Computed values

Boltzmann equation in PET-MAD, on a structure that the potential relaxed and DFT didn't predicts that KBeP (space group P63/mmc) (temperature: 300) has a mean phonon thermal conductivity κph at 300 K from the Peierls-Boltzmann equation with a learned interatomic potential of 15.77 W/m-K, a maximum directional lattice thermal conductivity κ_lat at T = 300 K (BTE with MLIP force constants) of 20.74 W/m-K, a smallest principal value of the MLIP-based BTE lattice thermal conductivity tensor at 300 K of 5.84 W/m-K, a lattice thermal conductivity anisotropy ratio κ_max/κ_min at 300 K (BTE, machine-learned potential) of 3.55, an average lattice thermal conductivity without isotope scattering at 300 K from the Boltzmann transport equation with a machine-learned interatomic potential of 16.01 W/m-K and a MLIP-BTE average phonon linewidth normalized by frequency at 300 K of 0.70 %.

In experiments on S (P2/c), the volume is 26.21 Å³/atom (diffraction). HSE06+D3 gives gamma-S a volume of 24.9 Å3/atom.

r²SCAN+rVV10 predicts that the (100) surface of Cd8Te7Se (space group F-43m) has a surface energy γ of 0.45 J/m^2.

linear response in LDA gives ScTiNi2 (space group P4/mmm) a max. Stoner factor of 0.56.

r²SCAN+D4 gives GeS2 (space group P42/nmc) a magnetic moment of 0.00 μB/atom.

r2SCAN predicts that the (310) surface of Na4GaAlTa2O10 (space group Cc) (remark: perhaps lowered by a distortion) has a surface energy γ of 1.22 J/m^2.

r²SCAN+rVV10 gives V7SbO20 (space group P4/n) a ΔEf of -2.34 eV per atom.

HSEsol gives Ti2V3O10 (space group Pmn21) a volume of 9.8 Å3/atom.

r²SCAN+rVV10 gives the (011) surface of beta-NbON a surface energy γ of 1.92 J/m^2.

strained cells' levels (r²SCAN, without spin-orbit coupling) predicts that Cd2Se3S (space group Pm) has a hole deformation potential of 2.2 eV.

r2SCAN gives TiSiSe (space group P4/nmm) a density ρ of 4.98 g/cm3, a decomposition energy ΔEd (compound minus competing phases) of -1 meV/atom, a cohesive energy per atom of 4.89 eV per atom and a N(EF) of 0.20 per eV per atom.

r2SCAN predicts that Fe4Co8Ga3Ge (space group R-3m) has a modulus of rigidity of 105 GPa and a modulus of elasticity of 269 GPa.

isotropic Eliashberg theory in r²SCAN predicts that Ti2InB2 (space group P-6m2) has a superconducting critical temperature Tc from the isotropic Eliashberg equations of 0.0 K.

the bands' velocities (r²SCAN, with PBEsol's spin-orbit correction) gives Hf2CN (space group R-3m) a r2SCAN plasma energy including any spin-orbit correction of 6.93 eV.

r2SCAN gives schiavinatoite (NbBO4) an average sound velocity vm of 6.04 km s⁻¹, a maximum sound velocity over all directions of 11.04 km s⁻¹, a lowest elastic wave velocity along any direction of 4.11 km s⁻¹, a polycrystalline acoustic impedance of 50.6 MRayl and a Cahill minimum thermal conductivity κ_min at 300 K of 1.71 W/m-K.

r2SCAN gives the (100) surface of Sc4GaS3 (space group I4/mmm) a surface energy γ of 0.74 J/m^2.